PET-OMat-S (machine-learned potential) gives HfTaNbN3 in Imm2 a lowest optical phonon at the zone centre (negative if imaginary) of -87.51 cm⁻¹. DFT-PBEsol predicts that Mo1 N2 W1 in P6$_{3}$/mmc, hexagonal (+1% uniaxial strain along [1-100]) (remark: doubtful) has an energy relative to the unstrained cell of 1.365 meV/atom. DFT-r2SCAN predicts that a sheet of W2MoS3Se3 (+3.6% uniaxial strain in its plane, at right angles to a shortest lattice vector) (remark: doubtful) has an electron affinity of 4.07 eV. DFT-r2SCAN predicts that hcp Ti (+1.5% uniaxial strain along [1-100], other dimensions held) (remark: doubtful) has a mean Fermi velocity of 2.924 10⁵ m/s. PW91 predicts that a freestanding sheet of In2 S1 Se1 has a calculated band gap of 1.54 eV. DFT-PBEsol gives Cd3 Se1 Te2 in P$\bar{3}$m1, trigonal a volume of 25.5 Å³ per atom. DFT-HSE06 gives Cd4 Se1 Te3 in Pm, monoclinic (remark: doubtful: it includes the strain energy of another functional's geometry) an energy relative to the Cm order with 42% unlike pairs of -1.784 meV/atom. DFT-PBE gives Al1 Ga4 N6 Y1 in Cm, monoclinic (remark: without LO-TO splitting) a highest zone-center phonon frequency of 704 cm⁻¹. DFT-PBEsol gives VO$_{2}$(R) a volume of 9.6 Å³ per atom. Experimentally, it has a volume of 9.77 Å³/atom (diffraction). DFT (LDA) gives rutile TiO2 in P42/mnm (-1.5% biaxial strain in the (100) plane) a calculated smallest direct gap of 1.929 eV. In experiments on unstrained TiO2 (rutile, P42/mnm), the smallest direct gap is 3.2 eV. PET-OMAD-S (machine-learned potential) predicts that C4 Ge4 Pb1 Si7 in P3m1, trigonal has an elastic constant C11 of 115.7 GPa, an elastic constant C12 of 43.84 GPa, an elastic constant C13 of 83.92 GPa, an elastic constant C33 of 176.6 GPa and an elastic constant C44 of -24.82 GPa. HSE06@PBE predicts that Ge2 Sn1 Te3 in Cm, monoclinic (-1% biaxial strain in the (100) plane) has a calculated band gap of 0.40 eV. TPSS gives Pd2Se3S in P21 (remark: doubtful) a density of states within about 0.4 eV of the Fermi level of 0.212 states/eV per atom. PET-OMat-S (machine-learned potential) gives Ge3Si5 in Pmm2 a volume of 21.5 Å³ per atom. vdW-DF-C09 predicts that Li2AgBi in Pm-3m (remark: doubtful: it includes the strain energy of another functional's geometry) has an energy relative to the Fm-3m order of 68.23 meV/atom. DFT-r2SCAN predicts that In1 Se5 Sr2 Y1 in Cmc2$_{1}$, orthorhombic (on the lattice of Ba2YInSe5) has a mean electron effective mass of 0.25 electron masses. GLLB-SC gives Cd3ZnTe2Se2 in Amm2 (-3.6% uniaxial strain along [001]) a mean electron effective mass of 0.09 electron masses. PW91 gives InLiO in Pmmm (at 15 GPa) a density of states within about 0.4 eV of the Fermi level of 0.122 states/eV per atom. DFT-PBEsol predicts that Ga1 Sb1 in Cmcm, orthorhombic (at 2 GPa) has a density of states within about 0.2 eV of the Fermi level of 0.344 states/eV per atom, a mean Fermi velocity of 10.52 10⁵ m/s and an enthalpy relative to the R-3m structure of -163.1 meV/atom. PET-OMat-S (machine-learned potential) predicts that Ba1 Li2 in P6/mmm, hexagonal has a bulk modulus of 9 GPa. DFT-r2SCAN predicts that CuAu-ordered Ga$_{2}$SbAs has an elastic Debye temperature of 298.4 K. DFT-r2SCAN gives a sheet of VSSe a spin polarisation near the Fermi level of 80.70 %. rVV10 gives Hg1 Se1 Sn1 Te1 in Pm, monoclinic (-1.6% biaxial strain in the (100) plane) an energy relative to the unstrained cell of 2.240 meV/atom and a mean in-plane stress, positive in tension of -0.750 GPa. PET-OMat-S (machine-learned potential) predicts that Ge1 O4 Si1 in I$\bar{4}$, tetragonal (-1.2% biaxial strain in the (110) plane) has a volume of 15.7 Å³ per atom.